Simulation summary

Lu2Na2B2TeO10 (P21/c, #14) was studied in r2SCAN, where its formation energy from the elements equals -2.63 eV atom⁻¹. Within r2SCAN, InAg3Sr (Imma, #74) is found to have a formation energy from the elements of -0.21 eV atom⁻¹. CuYSrS3 (Pnma, #62) was studied in r2SCAN, where its formation energy from the elements equals -1.96 eV atom⁻¹. Within r2SCAN+U, CuTi3V2P6O24 (P1, #1) is found to have a formation energy from the elements of -2.60 eV atom⁻¹. Within r2SCAN, Au2IrCa6 (P21/c, #14) is found to have a formation energy from the elements of -0.51 eV atom⁻¹. Within r2SCAN+U, CuRb4Si2O7 (P-1, #2) is found to have a formation energy from the elements of -2.32 eV atom⁻¹. CoSr2TlO5 (Cmc21, #36) was studied in r2SCAN+U, where its formation energy from the elements equals -1.97 eV atom⁻¹. TiAgF6 (P-1, #2) was studied in r2SCAN, where its formation energy from the elements equals -2.77 eV atom⁻¹. Within r2SCAN+rVV10, BiCu2BaSb (P4/nmm, #129) is found to have a formation energy from the elements of -0.50 eV atom⁻¹. Within r2SCAN+rVV10, TlBaYBr6 (P-31c) is found to have a formation energy from the elements of -1.96 eV atom⁻¹. YPt10Bi (Pmmm) was studied in r2SCAN, where its formation energy from the elements equals -0.37 eV atom⁻¹. Within r2SCAN, CuPdMgSi (F-43m, #216) is found to have a formation energy from the elements of -0.33 eV atom⁻¹. GaSrCsF6 (P312, #149) was studied in r2SCAN, where its formation energy from the elements equals -3.37 eV atom⁻¹. Within r2SCAN, Yb2Co12P7 (P-6) is found to have a formation energy from the elements of -0.69 eV atom⁻¹. S2O6I2F2 (P212121, #19) was studied in r2SCAN+rVV10, where its formation energy from the elements equals -1.17 eV atom⁻¹. Within r2SCAN+U+rVV10, MoF5 (C2/m) is found to have a formation energy from the elements of -2.62 eV atom⁻¹. In experiments on it, the formation enthalpy is -1387 kJ/mol (alkaline hydrolysis calorimetry). Within r2SCAN, Ag2Mg3Ca (P6/mmm, #191) is found to have a formation energy from the elements of -0.18 eV atom⁻¹. Within r2SCAN, RhCaB4 (Cmmm, #65) is found to have a formation energy from the elements of -0.47 eV atom⁻¹. Cd4Cs3F12 (Im-3m, #229) was studied in r2SCAN, where its formation energy from the elements equals -2.53 eV atom⁻¹. Y5La3S8 (R-3m, #166) was studied in r2SCAN, where its formation energy from the elements equals -2.32 eV atom⁻¹. Within r2SCAN+U, Na2Ni(SO4)2·4H2O (P21/c, #14) is found to have a formation energy from the elements of -1.49 eV atom⁻¹. In6Rh (P4/mmm, #123) was studied in r2SCAN, where its formation energy from the elements equals -0.14 eV atom⁻¹. Within r2SCAN, Au3Pd4Y (Pmma, #51) is found to have a formation energy from the elements of -0.50 eV atom⁻¹. Ni12Pt2Si7 (P-6) was studied in r2SCAN, where its formation energy from the elements equals -0.51 eV atom⁻¹. NiNdGe3 (Cmmm, #65) was studied in r2SCAN, where its formation energy from the elements equals -0.63 eV atom⁻¹. Within r2SCAN, Pt4Ni3Co (I4/mmm, #139) is found to have a formation energy from the elements of -0.14 eV atom⁻¹. C8HN4O2Rb (P21/c, #14) was studied in r2SCAN+rVV10, where its formation energy from the elements equals -0.20 eV atom⁻¹. Within r2SCAN, CdZnO2 (I-42d) is found to have a formation energy from the elements of -1.39 eV atom⁻¹. PdCu2SiSe4 (I-42m, #121) was studied in r2SCAN, where its formation energy from the elements equals -0.30 eV atom⁻¹. Within r2SCAN, GaBiSr3O6 (P21/c, #14) is found to have a formation energy from the elements of -2.48 eV atom⁻¹. Within r2SCAN, NaCu4As3O12 (C2/c, #15) is found to have a formation energy from the elements of -1.20 eV atom⁻¹. Ni12CrSi3 (P4/mmm, #123) was studied in r2SCAN, where its formation energy from the elements equals -0.31 eV atom⁻¹.